- Y$_{2}$AlS (Cmcm): DFT-r2SCAN density ρ 4.26 g/cm3, formation energy with respect to competing phases 2 meV per atom, atomization energy per atom 5.08 eV atom⁻¹, density of states at the Fermi level 0.51 per eV per atom
- L12 LaPd$_{3}$: DFT-r2SCAN average volume per atom 19 Å³/atom; vs expt.: volume 18.98 Å³/atom (diffraction)
- K$_{3}$MnO$_{3}$ (P2$_{1}$/c): DFT-r2SCAN average volume per atom 18 Å³/atom; vs expt.: volume 18.13 Å³/atom (diffraction)
- D022 NbAl$_{3}$ (I4/mmm): r2SCAN+rVV10 elastic shear modulus 116 GPa, elastic modulus 273 GPa
- scheelite-type HfSiO$_{4}$: DFT-r2SCAN density ρ 7.71 g/cm3, formation energy with respect to competing phases 71 meV per atom, atomization energy per atom 7.11 eV atom⁻¹; vs expt.: density 7.76 g/cm³ (scheelite type)
- NaCu$_{6}$ScO$_{8}$ (Pm-3): r2SCAN+U elastic shear modulus 55 GPa, elastic modulus 148 GPa
- CoPd$_{3}$Bi$_{8}$ (P2/m): r2SCAN+rVV10 average volume per atom 25 Å³/atom
- MgNiAs2O7 (P21/c): r2SCAN+U elastic shear modulus 52 GPa, elastic modulus 135 GPa
- Li$_{4}$Ni$_{3}$Ti$_{3}$Nb$_{2}$O$_{16}$ (Cm): r2SCAN+U with the gap of HSE06, with independent particles 365 nm k value of the film 0.01, n$_{film}$(365 nm) 2.37
- Sc$_{4}$RhIn (F-43m): DFT-r2SCAN density ρ 5.06 g/cm3, formation energy with respect to competing phases 21 meV per atom, atomization energy per atom 4.59 eV atom⁻¹, density of states at the Fermi level 0.53 per eV per atom
- Sc3Se4 (Cmmm): Meep, on r2SCAN wire-grid polarisation extinction ratio for 365 nm light 15.6 dB, wire-grid transmission for the passed polarisation at 365 nm 71 %
- Sc$_{3}$IrC$_{4}$ (C2/m): DFT-r2SCAN bulk modulus 202 GPa
- Cu$_{2}$CdGeSe$_{2}$S$_{2}$ (C2): AMSET without the carriers' screening of phonons (r2SCAN's bands fitted to HSE06's, with spin-orbit coupling) ratio of POP to total scattering rate for electrons in the pristine crystal at T = 600 K 94 %, AMSET n-type PF_best/PF_worst at 600 K and the optimal doping for the best axis 1.1, n-type PF_max at 600 K (AMSET, best axis) 7.6 μW/(cm K²), σ (AMSET, n$_{e}$ = 10¹⁹ cm⁻³, T = 600 K) 282 S/cm, μ$_{n}$ from AMSET at 600 K and 10¹⁹ electrons/cm³ 176 cm² V⁻¹ s⁻¹
- MnOs (Pmma): DFT-r2SCAN average volume per atom 13 Å³/atom
- Y3VO6 (R-3): r2SCAN+U bulk modulus 159 GPa
- Ag2CdGeSeS3 (Cm): a fit to the RPA's screening (on r2SCAN's bands) screening parameter 1.24 Å⁻¹